When SrSc17B36 in R-3m is calculated with r²SCAN, the incompressibility is 188 GPa.

We ran r²SCAN on trigonal Nd2TeS2 in P-3m1, No. 164 and found that its incompressibility is 61 GPa.

We ran r²SCAN on tetragonal MgV2Ru3 in P4/mmm, No. 123 and found that its incompressibility is 196 GPa.

We ran r²SCAN on rhombohedral Zr6AlO in R-3, No. 148 and found that its incompressibility is 114 GPa.

When monoclinic Ba3RuO6 in P21/c, No. 14 is calculated with r²SCAN+rVV10, the incompressibility is 100 GPa.

When 6H-CsMnF3 is calculated with r²SCAN+U, the incompressibility is 56 GPa.

When L10 CuAu in P4/mmm is calculated with r²SCAN+rVV10, the incompressibility is 168 GPa. In experiments on CuAu (alloy, Fm-3m), the bulk modulus is 163 GPa ((C11+2C12)/3 from measured elastic constants).

When monoclinic MnGa7Al24N32 in Cm, No. 8 is calculated with r²SCAN, the incompressibility is 206 GPa.

When orthorhombic Fe5Al6 in Immm, No. 71 is calculated with r²SCAN, the incompressibility is 129 GPa.

We ran r²SCAN on hexagonal Hf6RuPb2 in P-62m, No. 189 and found that its incompressibility is 120 GPa.

When Ba6La2Fe4O15 in Cc is calculated with r²SCAN+U, the incompressibility is 87 GPa.

When monoclinic Mg4SiS6 in Cc, No. 9 is calculated with r²SCAN, the incompressibility is 41 GPa.

When tetragonal BeCdSn2As4 in I-4, No. 82 is calculated with r²SCAN+rVV10, the incompressibility is 64 GPa.

We ran r²SCAN+rVV10 on triclinic Pb27Ti2WO33 in P1, No. 1 and found that its incompressibility is 42 GPa.

When monoclinic Cu16In7RhO32 in C2, No. 5 is calculated with r²SCAN+U, the incompressibility is 171 GPa.

We ran r²SCAN on tetragonal Y2NiAl4Ge2 in I4/mmm, No. 139 and found that its incompressibility is 97 GPa.